Simulation summary

Within HSE06, Sn2CN4 [Aea2, #41] is found to have a calculated band gap of 3.0 eV. Al2CdSeTe3 [P1, #1] was studied in GW (G0W0@r2SCAN), where its calculated band gap equals 2.9 eV. wurtzite ZnTe [P63mc] (at 1 GPa) was studied in LDA, where its calculated band gap equals 1.5 eV. When ZnTe (P63mc) is measured, the band gap is 2.3 eV (nanostructure, micro-photoluminescence of single nanowires at room temperature). Within PBEsol, Hf2TaW2N5 [P3m1] is found to have a calculated band gap of 0.0 eV. manganese distannide [Pnnm, #58] was studied in HSE06 (remark: not the ground state; doubtful: it relaxed to a cell whose proportions differ from the given one's by over 8%), where its calculated band gap equals 0.0 eV. HfMoSn2S8 [C2/m] was studied in r2SCAN+SOC, where its calculated band gap equals 0.0 eV. FrCsAgGaCl6 [F-43m] was studied in N12-SX, where its calculated band gap equals 2.2 eV. Within vdW-DF3-opt2, KAgCdS2 [P2/c] is found to have a calculated band gap of 1.8 eV. Measurements on KAgCdS2 (alloy, P-3m1) find a band gap of 1.92 eV (diffuse reflectance). Within SCAN+rVV10, Th4N4ClF3 [Cm] is found to have a calculated band gap of 2.5 eV. Within HSEsol, CoSi2 [I4/mcm] is found to have a calculated band gap of 0.0 eV. Al2GaBP4 [R3m, #160] (on the lattice of GaAl2BAs4) was studied in HSE12, where its calculated band gap equals 1.7 eV. TiZrGe2O8 [Immm, #71] (at 2.5 GPa) was studied in r²SCAN, where its calculated band gap equals 2.0 eV. P3S3O2 [I4/mmm, #139] was studied in LDA, where its calculated band gap equals 0.0 eV. InCd2LiTe4 [I-42m, #121] was studied in HSE06, where its calculated band gap equals 1.9 eV. Within LDA, ZrAuAg2 [I4/mmm] is found to have a calculated band gap of 0.0 eV. Within HSE06+D3(BJ), Bi3AsSe3Te3 [R3m, #160] (on the lattice of Bi3SbSe3Te3) is found to have a calculated band gap of 0.9 eV.